DFT results

Formula  Space group  Case  Functional  Remark  Result  expt.
tetragonal BiOBr  #129  sheet, layer number N = 1  HSE06+D3  -  calculated minimum direct band gap 4.048 eV  bulk BiOBr (P4/nmm): smallest direct gap = 3.0 eV (293 K, optical absorption)
Ba3RhC3N3 (0001)  #176  d_slab = 5.7 Å  HISS  -  calculated minimum direct band gap 0.762 eV  -
ScBi2AlO6  P21/c  (010) surface, 5.6 Å film  HSE  -  calculated minimum direct band gap 3.691 eV  -
Rb2Ni3S4  #69  -  HSE  -  calculated minimum direct band gap 2.602 eV  -
Ti2Pt2GaSb  I-42d  -  HSE  -  calculated minimum direct band gap 1.421 eV  -
KTl2Br3  #71  -  r2SCAN+SOC  -  calculated minimum direct band gap 3.009 eV  -
Ge3SiC  #8  -  HSE  doubtful  calculated minimum direct band gap 0.671 eV  -
Mg2Zn3S4Te  #160  -  N12  -  calculated minimum direct band gap 0.397 eV  -
Ba4Bi2S  #12  -  r2SCAN+SOC  -  calculated minimum direct band gap 0.303 eV  -
cubic BP  -  -  r²SCAN  -  calculated minimum direct band gap 3.646 eV  BP (F-43m): smallest direct gap = 4.25 eV (film, photo- and electroreflectance)
K2BaCd2Te4 (010)  #12  d_slab = 6.9 Å  HSE  -  calculated minimum direct band gap 0.618 eV  -
BaAg2SiSe2Te2  #5  -  HSE  -  calculated minimum direct band gap 1.219 eV; hole conductivity effective mass (directional harmonic mean) 0.359 mₑ  -